DFT (LDA) predicts that NiAu (P4/nmm) has a calculated band gap of 0.00 eV.

DFT-HSE06 gives Ag2 Br4 Pb1 (C2/m, No. 12) (remark: doubtful: the k-points may have missed a band edge, or a crossing of bands) a calculated band gap of 3.49 eV.

DFT-HSE06 predicts that Al2 As1 In2 N3 (P4̄m2, No. 115) has a calculated band gap of 0.00 eV.

DFT-PBEsol predicts that Pd3 Si2 (R3̄m, No. 166) (+2.4% biaxial strain in the (0001) plane) has a calculated band gap of 0.00 eV.

HSEsol predicts that Ca1 Ni1 Zn1 (Imma, No. 74) (on the lattice of CaNiAu) has a calculated band gap of 0.00 eV.

DFT-HSE06 gives As1 In4 P3 (Pm3̄m, No. 221) (-1% uniaxial strain along [110]) a calculated band gap of 0.00 eV.

B1WC gives Br4 Ga1 Hg1 (P1̄, No. 2) (at 4.5 GPa) a calculated band gap of 3.36 eV.

DFT (LDA) predicts that Al1 B1 N2 (R3m, No. 160) has a calculated band gap of 2.92 eV.

mBEEF gives In3 N4 Sc1 (P4̄3m, No. 215) a calculated band gap of 1.43 eV.

HISS+SOC gives Pb3 S1 Se2 (C2/m, No. 12) a calculated band gap of 0.37 eV.

rVV10 gives S2 Se5 Te1 Zr4 (P3m1, No. 156) (on the lattice of Sn4S2Se5Te) a calculated band gap of 0.00 eV.

DFT-r2SCAN predicts that NaAlPH (P63mc) has a calculated band gap of 2.74 eV.

DFT-HSE06 predicts that TaFePtPd (I-4m2) has a calculated band gap of 0.00 eV.

DFT-HSE06 gives La3Ag (P4/mmm) (on the lattice of La3Cu) a calculated band gap of 0.00 eV.

AM05 predicts that F8 Si1 Sr2 (C2/m, No. 12) has a calculated band gap of 6.92 eV.

DFT (LDA) predicts that Be1 Cd3 S3 Te1 (R3m, No. 160) has a calculated band gap of 0.97 eV.

DFT-HSE06 predicts that Hf3 S8 Zr1 (P2/m, No. 10) has a calculated band gap of 1.30 eV.

DFT-HSE06 predicts that AlBAsSb (R3m) (at 2 GPa) has a calculated band gap of 0.00 eV.

TPSSh gives Ge1 I6 In1 Sb1 (P312, No. 149) a calculated band gap of 1.52 eV.

r²SCAN+SOC predicts that AuNCO (R-3) (at 4 GPa) has a calculated band gap of 1.95 eV.

LC-ωPBE gives Ge3 Se3 Sn1 Te1 (Pm, No. 6) a calculated band gap of 4.35 eV.

HSE06+D3(BJ) gives Sb2 Te3 (P1̄, No. 2) a calculated band gap of 0.78 eV. Experiment gives Sb2 Te3 (tetradymite, R-3m) a band gap of 0.3 eV (298 K).

DFT-HSE06 gives Ca1 Sc2 Te3 (P3̄m1, No. 164) a calculated band gap of 0.00 eV.

DFT-HSE06 gives Be3 O5 Zn2 (R3m, No. 160) a calculated band gap of 3.24 eV. Measurements on Be0.6Zn0.4O (alloy, wurtzite, P63mc) find a band gap of 5.01 eV.

DFT (LDA) predicts that Si (Ia3̄, No. 206) (at 3 GPa) has a calculated band gap of 0.00 eV. When Si (Ia-3) at ambient pressure is measured, the band gap is 0.03 eV (far-infrared transmission).

WC gives Ag1 La1 Mg1 Y1 (F4̄3m, No. 216) a calculated band gap of 0.00 eV.

DFT-HSE06 gives Hg2 Se1 Te2 Zn1 (Imm2, No. 44) (at 6 GPa) a calculated band gap of 0.65 eV.

DFT-r2SCAN predicts that Mn2RuGa3 (P4/mmm) has a calculated band gap of 0.00 eV.

DD-RSH-CAM predicts that ScInN2 (R-3m) has a calculated band gap of 3.16 eV.

r²SCAN-L predicts that N1 Ta1 Ti1 (P4/nmm, No. 129) has a calculated band gap of 0.00 eV.

evGW0@r²SCAN gives Mn1 Nb2 O6 (C2/m, No. 12) a calculated band gap of 3.73 eV.

DFT-HSE06 predicts that wurtsalt ZnZrN₂ (at 10 GPa) has a calculated band gap of 3.17 eV.